AlHfN6Zr4 (space group Pm)
functional: MACE-MPA-0 (machine-learned potential)
remark: without LO-TO splitting
top zone-centre optical mode: 550 cm⁻¹

InTh2 (space group I4/mcm)
functional: PBEsol
remark: without LO-TO splitting
top zone-centre optical mode: 169 cm⁻¹

CdI2-type stannic selenide, uniaxial [11-20] strain of +2.25%
functional: PBE+D3(BJ)
remark: without LO-TO splitting
top zone-centre optical mode: 235 cm⁻¹

CNTaW (space group Cm)
functional: PET-OMAD-S (machine-learned potential)
remark: without LO-TO splitting
top zone-centre optical mode: 673 cm⁻¹

zinc-blende InAs (space group F-43m), +3% biaxial strain in the (110) plane
functional: r2SCAN+D4
remark: without LO-TO splitting
top zone-centre optical mode: 205 cm⁻¹
experiment: unstrained InAs (F-43m): highest zone-centre phonon = 216.3 cm⁻¹ (Raman line scan)

ordered Ta0.5Nb0.5O2 (space group Pmmm)
functional: MACE-MPA-0 (machine-learned potential)
remark: without LO-TO splitting
top zone-centre optical mode: 624 cm⁻¹

AsCe2N (space group P3m1)
functional: PET-OMat-S (machine-learned potential)
remark: without LO-TO splitting
top zone-centre optical mode: 321 cm⁻¹

AlAs3GaIn (space group P3m1)
functional: GFN1-xTB (tight binding)
remark: without LO-TO splitting
top zone-centre optical mode: 326 cm⁻¹

ordered Cd0.5Zn0.5O (space group Pmc21), biaxial ε_∥ = +2.25%, (010) plane
functional: PBEsol
remark: without LO-TO splitting
top zone-centre optical mode: 510 cm⁻¹

trihafnium tetranitride (Hf3N4) (space group Fd-3m)
functional: PBE
remark: without LO-TO splitting
top zone-centre optical mode: 797 cm⁻¹

Ti2CN (space group P4/mmm), -0.8% uniaxial strain along [100]
functional: PBE
remark: without LO-TO splitting
top zone-centre optical mode: 592 cm⁻¹

HfZrN2 (space group P-6m2)
functional: PET-OMAD-S (machine-learned potential)
remark: without LO-TO splitting
top zone-centre optical mode: 636 cm⁻¹

MoNi (space group P4/mmm), biaxial ε_∥ = -0.8%, (001) plane
functional: r²SCAN
remark: without LO-TO splitting
top zone-centre optical mode: 250 cm⁻¹

NbGeC2 (space group P3m1)
functional: MACE-MPA-0 (machine-learned potential)
remark: without LO-TO splitting
top zone-centre optical mode: 678 cm⁻¹

Al2In4N3PSb2 (space group Pm)
functional: MACE-MPA-0 (machine-learned potential)
remark: without LO-TO splitting
top zone-centre optical mode: 615 cm⁻¹

ordered InP0.5As0.5 (space group P3m1), biaxial ε_∥ = +3%, (0001) plane
functional: r²SCAN
remark: without LO-TO splitting
top zone-centre optical mode: 318 cm⁻¹

ordered In0.875Al0.125P0.75Sb0.25 (space group Pm)
functional: PET-OMat-S (machine-learned potential)
remark: without LO-TO splitting
top zone-centre optical mode: 382 cm⁻¹

AlP2Sb (space group R3m)
functional: PET-OMat-S (machine-learned potential)
remark: without LO-TO splitting
top zone-centre optical mode: 464 cm⁻¹

hexagonal diamond Si (space group P63/mmc), +1% uniaxial strain along [1-100]
functional: PET-OMat-S (machine-learned potential)
remark: without LO-TO splitting
top zone-centre optical mode: 504 cm⁻¹
experiment: unstrained Si (4-layer polytype, P63/mmc): highest zone-centre phonon = 516 cm⁻¹ (powder, Raman at room temperature)

AgCuAl3 (space group P3m1)
functional: PET-OMat-S (machine-learned potential)
remark: without LO-TO splitting
top zone-centre optical mode: 322 cm⁻¹

InSn (space group P63/mmc), +1% biaxial strain in the (11-20) plane, other dimensions held
functional: PBEsol
remark: without LO-TO splitting
top zone-centre optical mode: 122 cm⁻¹

GaInNSb (space group R3m)
functional: PBEsol
remark: without LO-TO splitting
top zone-centre optical mode: 539 cm⁻¹

Cd3SeTe5Zn3 (space group Cm)
functional: PET-OMat-S (machine-learned potential)
remark: without LO-TO splitting
top zone-centre optical mode: 184 cm⁻¹

In2CrO6 (space group P-31m), -1.5% uniaxial strain along [0001]
functional: PBEsol
remark: without LO-TO splitting
top zone-centre optical mode: 742 cm⁻¹

α-cobaltous iodide (space group P-3m1)
functional: LDA
remark: not the ground state; doubtful; without LO-TO splitting
top zone-centre optical mode: 203 cm⁻¹

FeSbTa (space group F-43m), using the VFeSb cell parameters
functional: LDA
remark: without LO-TO splitting
top zone-centre optical mode: 328 cm⁻¹

α-quartz-type beryllium difluoride
functional: MACE-MPA-0+D3(BJ) (machine-learned potential)
remark: without LO-TO splitting
top zone-centre optical mode: 827 cm⁻¹

CaF2O2Zr (space group R3m)
functional: SevenNet-0 (machine-learned potential)
remark: without LO-TO splitting
top zone-centre optical mode: 658 cm⁻¹

Na2MgCd (space group P63/mmc)
functional: RPBE
remark: without LO-TO splitting
top zone-centre optical mode: 176 cm⁻¹

ordered Sn0.5Si0.5O2 (space group C2221)
functional: MACE-MPA-0 (machine-learned potential)
remark: without LO-TO splitting
top zone-centre optical mode: 990 cm⁻¹

InGaS2 (space group P-6m2)
functional: PBE+D3
remark: without LO-TO splitting
top zone-centre optical mode: 343 cm⁻¹

AsCs2CuF6 (space group P4/mmm)
functional: SevenNet-0 (machine-learned potential)
remark: without LO-TO splitting
top zone-centre optical mode: 378 cm⁻¹